[HSE06] RaSr5O6 [C2/m]: computed bandgap = 4.29 eV
[r2SCAN] tetragonal Sc2Ni3IrSi4 [P-4m2, no. 115]: real dielectric function ε_1(633 nm) = 1.7, imaginary permittivity ε″ at 633 nm = 16
[r2SCAN] CaMgIn [I4/mmm]: plasma energy = 4.23 eV, rms electron group velocity at E_F = 5.81 ×10⁵ m/s, ρ_0λ product = 17.2 ×10⁻¹⁶ Ω m², ω_p,min = 3.59 eV, largest principal value of ω_p = 4.51 eV, ρλ product along the best axis = 15.6 ×10⁻¹⁶ Ω m²
[r2SCAN] monoclinic Mg4Pt4Si3 [C2/c, no. 15]: mean net atomic charge of Mg from Bader analysis = 1.64 e, mean net atomic charge of Pt from Bader analysis = -2.33 e, mean net atomic charge of Si from Bader analysis = 0.92 e
[r2SCAN] BaNiRuAs2 [I-4m2]: imaginary part of the interband dielectric function at 0.5 eV = 33, imaginary part of the interband dielectric function at 0.75 eV = 20, imaginary part of the interband dielectric function at 1 eV = 18, imaginary part of the interband dielectric function at 1.25 eV = 14, imaginary part of the interband dielectric function at 1.5 eV = 16, imaginary part of the interband dielectric function at 2 eV = 11
[r2SCAN] HfPtGa [P-62c]: bulk modulus = 179 GPa
[r2SCAN] tetragonal Y4ZnGa3 [P4/mmm, no. 123]: ρλ along the worst axis = 23.9 ×10⁻¹⁶ Ω m²
[r²SCAN+rVV10] C12H12Cu2N2O10 [P-1]: ρ_calc = 2.35 g/cm^3
[r2SCAN] orthorhombic CaPtSi2 [Cmcm, no. 63]: plasma energy = 4.97 eV, rms electron group velocity at E_F = 6.78 ×10⁵ m/s, ρ_0λ product = 14.8 ×10⁻¹⁶ Ω m², ω_p,min = 3.42 eV, largest principal value of ω_p = 5.84 eV, ρλ product along the best axis = 10.5 ×10⁻¹⁶ Ω m²
[r2SCAN] tetragonal Sc4Rh3Pd [P4/mmm, no. 123]: imaginary part of the interband dielectric function at 0.5 eV = 92, imaginary part of the interband dielectric function at 0.75 eV = 43, imaginary part of the interband dielectric function at 1 eV = 24, imaginary part of the interband dielectric function at 1.25 eV = 17, imaginary part of the interband dielectric function at 1.5 eV = 14, imaginary part of the interband dielectric function at 2 eV = 9.6
[r2SCAN] Y4CrGa12 [Im-3m]: DOS at E_F = 0.33 per eV per atom
[r²SCAN+U] monoclinic Cu2NiPaO6 [C2/c, no. 15]: mean Bader atomic volume of copper = 10.0 Å³, mean Bader atomic volume of nickel = 7.8 Å³, mean Bader atomic volume of protactinium = 14.8 Å³, mean Bader atomic volume of oxygen = 11.2 Å³
[r2SCAN] tetragonal La5Cu2Au3Al15 [I4mm, no. 107]: DOS at E_F = 0.25 per eV per atom
[r²SCAN+rVV10] monoclinic TeOF2 [P21, no. 4]: Te 5s orbital occupancy per atom = 1.5, VBM-referenced center of mass of the occupied Te 5s partial DOS = -7.46 eV, Te 5p orbital occupancy per atom = 1.6, VBM-referenced center of mass of the occupied Te 5p partial DOS = -4.23 eV, O 2p orbital occupancy per atom = 5.0, VBM-referenced center of mass of the occupied O 2p partial DOS = -2.61 eV
[r2SCAN] orthorhombic Sc2Co2Zn [Immm, no. 71]: single-crystal elastic constant C11 = 175 GPa, single-crystal elastic constant C12 = 90.4 GPa, single-crystal elastic constant C13 = 78.2 GPa, single-crystal elastic constant C22 = 188 GPa, single-crystal elastic constant C23 = 64.5 GPa, single-crystal elastic constant C33 = 167 GPa
[r2SCAN] BaEr2S4 [Pnma]: bulk modulus = 67 GPa
[r2SCAN] Na2BaCuV2O8 [C2/c]: K/μ = 2.15, P-wave velocity V_P = 5.27 km/s, shear wave velocity = 2.82 km/s, Debye sound velocity v_D = 3.15 km/s, Debye temperature θ_D = 396 K, minimum lattice thermal conductivity = 1.1 W/(m·K)
[r2SCAN] tetragonal Zr2TiAg [P4/mmm, no. 123]: ρλ along the worst axis = 28.2 ×10⁻¹⁶ Ω m²
[HSE06] Ba2VH6 [Fm-3m]: computed bandgap = 2.92 eV
[r2SCAN] tetragonal Ti8NiPd3 [P4/mmm, no. 123]: imaginary part of the interband dielectric function at 3 eV = 12, imaginary part of the interband dielectric function at 5 eV = 11
[r²SCAN+rVV10] orthorhombic BiSBr [Pnma, no. 62]: E_form = -0.64 eV/atom [measured: formation enthalpy -168.2 kJ/mol (powder, 298 K, decomposition pressure measurements)]
[r2SCAN] hexagonal K3CmSi2O7 [P63/mmc, no. 194]: hole effective mass in the ab plane = 7.3 m_0, c-axis hole mass m_h,c = 5.2 m_0
[r2SCAN] orthorhombic AgAu2Zn3 [Cmmm, no. 65]: bulk modulus = 123 GPa
[r2SCAN] tetragonal La2Pt4SnSb3 [P-4m2, no. 115]: computed E_g^SOC = 0.00 eV
[r²SCAN+rVV10] CsZnPuCl6 [P312]: first-neighbor distance r(Zn–Cl) = 2.47 Å, first-neighbor distance r(Pu–Cl) = 2.72 Å, first-neighbor distance r(Cs–Cl) = 3.43 Å
[r²SCAN+U] orthorhombic UAm3O7 [Cmcm, no. 63]: computed smallest valence-to-conduction band separation at the same k-point = 0.25 eV, computed E_g^SOC = 0.23 eV
[r2SCAN] hexagonal MgMn3Fe3P4 [P-6m2, no. 187]: E_form = -0.44 eV/atom
[r²SCAN+rVV10 shifted to the HSE06 gap] La3CuGeSe7 [P63]: ordinary-ray index of refraction at a wavelength of 589 nm = 3.05, index of refraction for c-polarized light (589 nm) = 2.95
[r²SCAN+rVV10] monoclinic Na4Ca2TiAs4 [Cc, no. 9]: Ti 3d orbital occupancy per atom = 2.8, VBM-referenced center of mass of the occupied Ti 3d partial DOS = -1.37 eV, As 4s orbital occupancy per atom = 1.7, VBM-referenced center of mass of the occupied As 4s partial DOS = -9.40 eV, As 4p orbital occupancy per atom = 4.6, VBM-referenced center of mass of the occupied As 4p partial DOS = -1.28 eV
[r2SCAN] tetragonal CaRh2Ga2 [P4/mbm, no. 127]: V/N = 16.1 A^3/atom
[r2SCAN] MgCo5Zn7 [Imm2]: Co 3d orbital occupancy per atom = 8.0, centre of gravity of the occupied Co 3d states with respect to the Fermi energy = -2.32 eV, Zn 3d orbital occupancy per atom = 10, centre of gravity of the occupied Zn 3d states with respect to the Fermi energy = -7.48 eV
[r2SCAN] monoclinic Ag5Zn2Ga4 [C2/m, no. 12]: computed bandgap = 0.00 eV